Computed values

zinc-blende InN was studied in MN15, where its calculated widest gap near the Fermi level equals 1.790 eV and its calculated gap between filled and empty levels equals 1.790 eV. Measurements on InN (F-43m) find a band gap of 0.61 eV (zincblende, direct).

Within B3PW91, rhombohedral ordered Rb2S0.5Se0.5 in R-3m, No. 166 is found to have a calculated widest gap near the Fermi level of 3.259 eV and a calculated gap between filled and empty levels of 3.259 eV.

rhombohedral K5F4Cl in R-3m, No. 166 was studied in r2SCAN meta-GGA, where its calculated widest gap near the Fermi level equals 5.231 eV and its calculated gap between filled and empty levels equals 5.231 eV.

A neutral Sr vacancy (site 3 of 3) in Sr4Bi2O in P21/m (28-atom cell) was studied in r2SCAN meta-GGA, where its calculated widest gap near the Fermi level equals 0.573 eV and its calculated gap between filled and empty levels equals 0.573 eV.

A Ba dopant on a K site in tetragonal K2CuNiF6 in I4/mmm, No. 139 (1 of 6 replaced) was studied in GGA-PBEsol, where its calculated widest gap near the Fermi level equals 1.233 eV and its calculated gap between filled and empty levels equals 0.000 eV.

An Al dopant on a Ga site (site 1 of 2) in rhombohedral InGa6P7 in R3, No. 146 (8.33% Al substitution) was studied in vdW-DF2, where its calculated widest gap near the Fermi level equals 1.414 eV and its calculated gap between filled and empty levels equals 1.414 eV.

Within r2SCAN meta-GGA, a neutral I vacancy in KSrBrI2 in Cmcm (30-atom cell) is found to have a calculated widest gap near the Fermi level of 3.081 eV and a calculated gap between filled and empty levels of 0.653 eV.

Within RS-DDH, a Hf dopant on a Sc site in rhombohedral Lu2ScAlO6 in R3, No. 146 (1 of 4 replaced) is found to have a calculated widest gap near the Fermi level of 4.203 eV, a calculated gap between filled and empty levels of 2.189 eV, a net spin moment of the cell of 1 μB and a largest spin moment on one atom of 0.096 μB.

Within GW (G0W0@r2SCAN), LiMnPO5 in P-1 is found to have a calculated widest gap near the Fermi level of 2.698 eV and a calculated gap between filled and empty levels of 2.698 eV.

Sr3GaSb3 in P21/c was studied in EV93, where its calculated widest gap near the Fermi level equals 0.567 eV and its calculated gap between filled and empty levels equals 0.567 eV.

Within r2SCAN+SOC, InGa4P4As in Imm2 is found to have a calculated widest gap near the Fermi level of 1.480 eV and a calculated gap between filled and empty levels of 1.480 eV.

Within HSE06 hybrid DFT, a neutral P vacancy (site 3 of 6) in In5GaP6 in Cm (36-atom cell) is found to have a calculated widest gap near the Fermi level of 1.089 eV and a calculated gap between filled and empty levels of 0.000 eV.

A neutral native As interstitial in tetragonal In4PAs2Sb in I-4, No. 82 (32-atom simulation cell) was studied in HISS, where its calculated widest gap near the Fermi level equals 0.280 eV, its calculated gap between filled and empty levels equals 0.280 eV, its net spin moment of the cell equals 1 μB and its largest spin moment on one atom equals 0.307 μB.

Within HSE06 hybrid DFT, monoclinic Mg2Si2PAs3 in C2, No. 5 is found to have a calculated widest gap near the Fermi level of 1.864 eV and a calculated gap between filled and empty levels of 1.864 eV.

Within r2SCAN meta-GGA, a neutral Cl-site vacancy in a sheet of CaO4Cl2 (28-atom simulation cell) is found to have a calculated widest gap near the Fermi level of 1.536 eV and a calculated gap between filled and empty levels of 1.159 eV.

Within HSE06 hybrid DFT, monoclinic ZnAs2 in P2_1/c, No. 14 is found to have a calculated widest gap near the Fermi level of 0.963 eV and a calculated gap between filled and empty levels of 0.963 eV. When ZnAs2 (P21/c) is measured, the band gap is 1.05 eV (monoclinic, exciton optical spectroscopy).

Within HSE06 hybrid DFT, an Y dopant on a La site in hexagonal LaInO3 in P6_3/mmc, No. 194 (1 of 6 replaced) is found to have a calculated widest gap near the Fermi level of 3.639 eV and a calculated gap between filled and empty levels of 3.639 eV.

A S dopant on an O site (next to 1 Nb) in monoclinic Mg3Nb2O8 in C2/m, No. 12 (1 of 16 replaced) was studied in DSH, where its calculated widest gap near the Fermi level equals 4.910 eV and its calculated gap between filled and empty levels equals 4.910 eV.

An ultrathin sheet of Bi2Se2Te was studied in HSE06 hybrid DFT, where its calculated widest gap near the Fermi level equals 1.484 eV and its calculated gap between filled and empty levels equals 1.484 eV.

C substituting for O (site 3 of 4) in monoclinic LaTaO4 in P21/c (6.25% C) was studied in TASK, where its calculated widest gap near the Fermi level equals 1.477 eV and its calculated gap between filled and empty levels equals 1.477 eV.

A neutral S vacancy (site 4 of 4) in SnGe4S4Se in Cm (30-atom cell) was studied in HISS, where its calculated widest gap near the Fermi level equals 0.593 eV and its calculated gap between filled and empty levels equals 0.593 eV.

A Sb dopant on a Sn site in tetragonal SnGeSi4 in I-4m2, No. 119 (1 of 5 replaced) was studied in HSE06 hybrid DFT, where its calculated widest gap near the Fermi level equals 0.814 eV and its calculated gap between filled and empty levels equals 0.000 eV.

Within HSE06 hybrid DFT, a neutral Ti vacancy in Mg2TiO4 in Pbam (28-atom cell) is found to have a calculated widest gap near the Fermi level of 1.474 eV, a calculated gap between filled and empty levels of 0.778 eV, a net spin moment of the cell of 4 μB and a largest spin moment on one atom of 0.709 μB.

A Cd dopant on a Si site (6-fold site) in benitoite-type BaSi4O9 (1 of 8 replaced) was studied in PBE0, where its calculated widest gap near the Fermi level equals 5.037 eV, its calculated gap between filled and empty levels equals 1.544 eV, its net spin moment of the cell equals 2 μB and its largest spin moment on one atom equals 0.261 μB.